Calculated properties

* LiCaGdSn (F-43m): r²SCAN bulk modulus 43 GPa
* ZnGaP2N5 (Cc): r²SCAN volume per atom 11.3 Å³/atom
* ErMgF5 (erbium magnesium fluoride) (P21/m, #11): r²SCAN formation energy per atom -4.14 eV/atom
* Cs3FeF5 (P4/mmm): r2SCAN+U magnetic moment 0.00 μB per atom
* CsAg3Se2 (cesium silver selenide) (C2/m, #12): PBE magnetic moment 0.00 μB per atom
* BaZrF6 (Cmme): PBEsol crystal density 4.80 g/cc
* NaNiF4 (C2): r2SCAN+U volume per atom 12.4 Å³/atom
* tetragonal calcium titanate: r²SCAN computed Eg 2.73 eV [observed: CaTiO3 (orthorhombic perovskite, Pnma): band gap 3.5 eV]
* (NH4)2S4 (P21212, #18): DD-RSH-CAM computed DD-RSH-CAM minimum direct gap minus fundamental gap 0.16 eV
* orthorhombic-I zirconia (Pbca, #61): HSE06 computed Eg^dir 5.56 eV, crystal density 6.09 g/cc, signed distance to the hull of all other phases (positive above) 19 meV/atom [observed: ZrO2 (monoclinic, P21/c): smallest direct gap 5.3 eV (electron energy loss spectroscopy), density 5.83 g/cm³]
* Nd2N3 (I-43d): r2SCAN+rVV10 (remark: 4f moments left out) magnetic moment 0.00 μB per atom
* YCr3Ti4O12 (yttrium chromium titanium oxide) (Im-3, #204): r2SCAN+U (remark: the magnetic order is undecided) magnetic moment 0.25 μB per atom
* NaMgSb (sodium magnesium antimonide) (P4/nmm, #129): PBE crystal density 3.36 g/cc, atomisation energy per atom 2.28 eV/atom
* Cs2AgCoI6 (cesium silver cobalt iodide) (Fm-3m, #225), without spin polarization: r²SCAN formation energy per atom -0.80 eV/atom
* AgAu2I3 (silver gold iodide) (C2/m, #12): r2SCAN+rVV10 shear modulus μ 7 GPa, elastic modulus (E) 19 GPa
* NaLiSe (sodium lithium selenide) (Pnma, #62): HSE06 computed Eg 3.55 eV
* Rb2CuCl4 (rubidium tetrachlorocuprate) (Cmce, #64): r2SCAN+rVV10 (remark: the magnetic order is undecided) maximum local magnetic moment 0.59 μB, magnetization 0.06 T, FM stabilisation energy against the most favourable competing order 0.0 meV per magnetic atom
* Ti3Cu intermetallic (Pm-3m, #221): PBE volume per atom 15.7 Å³/atom [observed: Ti3Cu (P4/mmm): volume 15.53 Å³/atom (diffraction)]
* Bi2GeSe4 (Pm, #6): the learned potential PET-MAD, at its own relaxed structure and not DFT's volume from machine-learning force field relaxation without DFT refinement 29.41 Å³/atom, E_form (relaxed and evaluated with an ML potential) -0.328 eV/atom, E_hull (ML potential only, no DFT relaxation) 53 meV/atom
* KNiCl3 (Imma): r2SCAN+U magnetic moment 0.00 μB per atom
* RbCrICl2 (P42/mcm, #132): r2SCAN+U maximum local magnetic moment 3.57 μB, magnetization 0.00 T, FM stabilisation energy against the most favourable competing order -11 meV per magnetic atom
* ReOs3B (rhenium osmium boride) (P-3m1, #164): r²SCAN volume per atom 12.6 Å³/atom
* CsVCl3 (cesium vanadium trichloride) (P63/mmc, #194): r²SCAN magnetic moment 0.00 μB per atom
* ReCl4 (rhenium tetrachloride) (Cmce, #64): r2SCAN+rVV10 current spin polarization along the optimal direction 0.0 %, largest altermagnetic band splitting 0.00 eV, avg. altermagnetic splitting ΔE_avg 0.000 eV, altermagnetic (AM) stabilisation energy ΔE = min(E_non-AM) − min(EAM) -1.6 meV per magnetic atom